Calculated properties

Tl3GaSb4 (Pm) / r²SCAN+rVV10 / bulk modulus 30 GPa
CsCl-type ruthenium monosilicide / r2SCAN / bulk modulus 281 GPa
silver indium telluride (P-4m2) / r2SCAN / bulk modulus 42 GPa [observed: AgInTe2 (I-42d): bulk modulus = 34.01 GPa (powder)]
NbO(PO4) (Cc) / r2SCAN / bulk modulus 67 GPa
Fe3N2S (Cmc21) / r2SCAN / bulk modulus 121 GPa
Li3Ni10Mn2O16 (P2221) / r²SCAN+U / bulk modulus 170 GPa
VNiRh4Ga2 (P4/mmm) / PBEsol / bulk modulus 234 GPa
Fe3Ni4Zn (P4/mmm) / r2SCAN / bulk modulus 188 GPa